Calculated properties

Within HSE06, In3LaRh2 (space group P6/mmm) is found to have a volume of 21.6 Å³ per atom.
Within PBEsol, AgCaGaSr (space group F-43m) is found to have a density of states within about 0.2 eV of the Fermi level of 0.734 states/eV per atom, a mean Fermi velocity of 5.060 10⁵ m/s, a shear modulus (Hill average) of 18.07 GPa, a Young's modulus (Hill average) of 46.77 GPa, an elastic constant C11 of 51.59 GPa and an elastic constant C12 of 30.97 GPa.
HfTaTi3Ir (space group R3m) was studied in HSE06, where its density of states within about 0.4 eV of the Fermi level equals 0.741 states/eV per atom and its highest zone-centre vibration of the computed cell equals 407.4 cm⁻¹.
ordered Hg0.5Zn0.5Te (space group Cm) was studied in LDA, where its volume equals 30.1 Å³ per atom.
Within r2SCAN+D4, B2BaSe5Sr (space group P1) is found to have a mean electronic relative permittivity of 4.378 and a long-wavelength refractive index (mean over directions) of 2.092.
Within r²SCAN, zirconium germanate (ZrGeO4) (space group Cmmm) (under biaxial strain of +1.5% in the (001) plane, other dimensions fixed) is found to have an energy relative to the unstrained cell of 6.701 meV/atom and a mean in-plane stress, positive in tension of 6.779 GPa.
Co2NbZn (space group Fm-3m) (-1.2% (001) biaxial strain) was studied in LDA (remark: doubtful), where its energy relative to the unstrained cell equals -2.317 meV/atom and its mean in-plane stress, positive in tension equals 2.183 GPa.
O6Sr3V2 (space group I4/mmm) was studied in r²SCAN, where its volume equals 13.6 Å³ per atom.
Ba4Ge4MnZn3 (space group I-42m) was studied in BEEF-vdW, where its formation energy equals -0.44 eV per atom.
Within PBEsol, HfSi7 (space group Fm-3m) is found to have a formation energy of 0.09 eV per atom.
La4Se3Sn (space group I4/mmm) (+1.6% strain applied along the [100] axis) was studied in r2SCAN+SOC, where its density of states within about 0.2 eV of the Fermi level equals 0.445 states/eV per atom.
Within LDA, AlCo2Ge2 (space group P-3m1) (+1% (0001) biaxial strain) is found to have a calculated band gap of 0.00 eV.
BiO6Sr2Ta (space group Fm-3m) was studied in PBEsol+U (remark: without LO-TO splitting), where its highest zone-center phonon frequency equals 843 cm⁻¹.
As measured, CuHf2Sb3 (P-4m2) has a = 3.922, c = 8.595 Å (diffraction). CuHf2Sb3 (space group P-4m2) was studied in r²SCAN, where its lattice constant a equals 3.902 Å, its lattice constant c equals 8.535 Å, its density equals 10.04 g/cm³ and its mean distance to the nearest neighbour equals 2.869 Å.
Y3GaAlSb5 (space group R3m) was studied in PET-OMAD-S (machine-learned potential) (remark: without LO-TO splitting), where its highest zone-center phonon frequency equals 297 cm⁻¹.
Within PBEsol, calcium tin oxide (CaSnO3) (space group Cmcm) (-1% strain applied along the [100] axis) is found to have an energy relative to the unstrained cell of 1.246 meV/atom and a uniaxial stress, positive in tension of -3.308 GPa.
Within HSE06, ordered Ti3In0.5Ga0.5 (space group P-6m2) is found to have a volume of 17.0 Å³ per atom.
Within PBEsol, Cd2MgS6Zn3 (space group P3m1) is found to have an elastic constant C13 of 45.85 GPa, an elastic constant C33 of 122.5 GPa, an elastic constant C44 of 19.57 GPa, a Poisson's ratio (Hill average) of 0.344, a longitudinal speed of sound in a polycrystal of 4.889 km/s and a transverse speed of sound in a polycrystal of 2.387 km/s.
Within PBEsol, PdPt3As8 (space group R-3) is found to have a volume of 17.9 Å³ per atom.
Within SevenNet-l3i5 (machine-learned potential), AsHf4N2Te (space group P-6m2) is found to have a formation energy of -1.22 eV per atom.
Measurements on unstrained BiVO4 (phase not stated) find a refractive index of 2.45 (at 670 nm, mean index). tetragonal scheelite bismuth orthovanadate (space group I41/a) (-2% (001) biaxial strain) was studied in PBEsol, where its lowest optical phonon at the zone centre (negative if imaginary) equals 78.32 cm⁻¹, its mean electronic relative permittivity equals 7.182, its long-wavelength refractive index (mean over directions) equals 2.680 and its birefringence (extraordinary less ordinary index) equals -0.233.
When Mg0.5Cd0.5Ag (Fm-3m) is measured, the volume is 18.29 Å³/atom (diffraction). ordered Mg0.5Cd0.5Ag (space group Fm-3m) was studied in PBEsol, where its volume equals 17.9 Å³ per atom.
Within r²SCAN, ordered Nb0.5Ta0.5SiC2 (space group P3m1) is found to have a lattice constant a of 3.219 Å, a lattice constant c of 10.97 Å, a density of 6.375 g/cm³, a mean distance to the nearest neighbour of 1.960 Å, a shortest distance from Nb to its first shell of neighbours of 2.043 Å and a longest distance from Nb to its first shell of neighbours of 2.209 Å.
Within v2-sregTM, CdSn3O4 (space group Amm2) (+2% biaxial strain in the (001) plane) is found to have a calculated band gap of 0.00 eV.